DFT results

trigonal CdZn2O3 [P3m1, no. 156], Ga_Cd defect, substituted fraction x = 1/4; DFT (PBE); a-axis lattice constant: 3.361 Å; lattice parameter c: 8.277 Å; average distance from the dopant site to its 4 nearest neighbors: 1.899 Å; relative change in volume per atom: -2.357 %
monoclinic AgCu [C2/m, no. 12], (001) surface plane, d_slab = 12.9 Å; EAM (force field); E_surf: 1.20 J/m2
orthorhombic Ga2AlNP2 [Imm2, no. 44], (100) surface plane, d_slab = 3.6 Å; DFT (PBEsol); E_surf: 0.77 J/m2
tetragonal TiAu2 [I4/mmm, no. 139], (001) surface plane, d_slab = 4.2 Å; DFT (PBE); net magnetic moment μ: 0.47 μB per atom
monoclinic FeCoO4 [P2/m, no. 10]; DFT (LDA) (remark: doubtful: it includes the strain energy of another functional's geometry); ΔHf: -1.29 eV/atom
hexagonal Sr3GaN3 [P6_3/m, no. 176], (0001) surface plane, d_slab = 8.1 Å; DFT (PBE) (remark: doubtful: it includes the strain energy of another functional's geometry); E_surf: 0.47 J/m2
B1 indium nitride; DFT (r2SCAN); a-axis lattice constant: 4.662 Å
orthorhombic MgFeF4 [Cmmm, no. 65], (100) surface plane, d_slab = 10.0 Å; WC; vacuum work function: 5.35 eV
trigonal ordered ZnS0.5Te0.5 [P3m1, no. 156], (11-20) surface plane, d_slab = 4.0 Å; hybrid DFT (HSE06); calculated smallest direct gap: 3.906 eV
B3 aluminum phosphide, S_P defect, substituted fraction x = 1/27; DFT (r2SCAN) (remark: doubtful); substitutional energy: 0.20 eV
cubic iron (Fe) [Fm-3m, no. 225]; DFT (PBEsol) (remark: doubtful); volume per atom: 9.8 Å^3/atom; vs experiment: Fe (Im-3m): volume 11.73 Å³/atom (diffraction)
orthorhombic dichromium pentoxide (Cr2O5) [Pmmn, no. 59], sheet, 1-layer; rev-vdW-DF2 (remark: doubtful); average nearest-neighbor distance: 1.683 Å; z_max − z_min of the atomic positions: 4.758 Å; a-axis lattice constant: 3.561 Å; unit-cell parameter b: 8.709 Å
tetragonal In2MoO6 [P4_2/mnm, no. 136], (001) surface plane, d_slab = 19.3 Å; DFT (PBEsol); electron affinity: 3.66 eV
Si6SnC5 [P31m]; GLLB-SC; electron effective mass: 0.45 m_0
WS2 [P63/mmc], sheet, 1 layer; DFT (LDA); electron effective mass: 0.31 m_0
monoclinic Cs2BiSbO4 [C2, no. 5]; DFT (PBE); G_Hill: 9.38 GPa; E_VRH: 24.10 GPa
trigonal Sn5GeC6 [P31m, no. 157]; DFT (PBEsol); hole effective mass (harmonic mean over directions): 0.293 m_0; G_Hill: 97.51 GPa; E_VRH: 238.1 GPa; largest normal-mode wavenumber at the simulation cell's Brillouin-zone center: 668.3 cm⁻¹; excess enthalpy over a mechanical mixture of P63mc SnC and P63mc GeC: 17.35 meV/atom; VRH Poisson's ratio: 0.221
tetragonal HfTi2N2O [I4mm, no. 107]; DFT (PBEsol); C33: 498.9 GPa; C44: 86.82 GPa; VRH Poisson's ratio: 0.282; vL (polycrystal): 7.160 km/s; vt (polycrystal): 3.944 km/s; θD^el: 603.5 K
enargite-type copper selenophosphate, neutral V_Se defect (site 3 of 3), 32-atom supercell, elemental reference states; PET-OMAD-S+D3(BJ) (machine-learned potential); defect formation enthalpy ΔHf: 2.05 eV
trigonal PtCuAl3 [P3m1, no. 156], (11-20) surface plane, d_slab = 8.5 Å; DFT (PBEsol); density of states N(E) averaged over approximately EF ± 0.2 eV: 0.295 states/eV per atom
NbWS4 [Pmma], sheet, 1 layer; r2SCAN+D3(BJ); vacuum work function: 6.05 eV
rhombohedral bismuth sulfide (Bi2S3) [R-3m, no. 166], sheet, 1-layer; HSE06@PBE; calculated smallest direct gap: 2.049 eV; vs experiment: Bi2S3 (Pnma): smallest direct gap 1.7 eV (electrodeposited film)
rhombohedral GaAl4As3Sb2 [R3m, no. 160], (11-20) surface plane, d_slab = 8.3 Å; rSCAN (remark: doubtful: it includes the strain energy of another functional's geometry); E_surf: 0.64 J/m2
tetragonal ZrSiO [P4/nmm, no. 129], neutral V_Si defect, supercell of 24 atoms; DFT (PBEsol); density of states N(E) averaged over approximately EF ± 0.4 eV: 0.288 states/eV per atom